{"compound": "OsTe2", "space_group": "Pa-3", "method": "LDA", "calculated bandgap energy [eV]": 0.00}
{"compound": "Tl2Hg3Se4", "space_group": "#15", "system": "after r2SCAN+rVV10 structural relaxation", "method": "an optimally tuned hybrid with spin-orbit coupling", "calculated bandgap energy [eV]": 1.82, "observed": "optical gap = 1.57 eV (at an unstated temperature)"}